Calculated properties

Calculations on HfSiGe2O8 in Cmmm with r²SCAN yield a volume of 9.7 Å³ per atom.
Calculations on rhombohedral Pt4Ge4TeS3 in R3 with GGA-PBEsol yield a volume of 17.8 Å³ per atom.
With SCAN+rVV10, we obtain for tetragonal TaRh2Al in P4/mmm a volume of 14.1 Å³ per atom.
With GGA-PBEsol, we obtain for CaZrP2O8 in C2/m a volume of 13.2 Å³ per atom.
Calculations on tetragonal ordered Sn0.3Si0.7 in I-4m2 (-3% uniaxial strain along [110]) with SevenNet-l3i5 (machine-learned potential) yield a volume of 24.3 Å³ per atom.
With r²SCAN, we obtain for cubic In4P3Bi in P-43m a volume of 28.6 Å³ per atom.
With r²SCAN+D3(BJ)-ATM, we obtain for tetragonal AgCuMgSiSe4 in I-4 a volume of 23.2 Å³ per atom.
Calculations on periclase (magnesium oxide) (+2.4% biaxial strain in the (110) plane) with rigid-ion Morse (force field) yield a volume of 9.9 Å³ per atom. In the lab, unstrained MgO (Fm-3m) shows a volume of 9.34 Å³/atom (296 K, diffraction).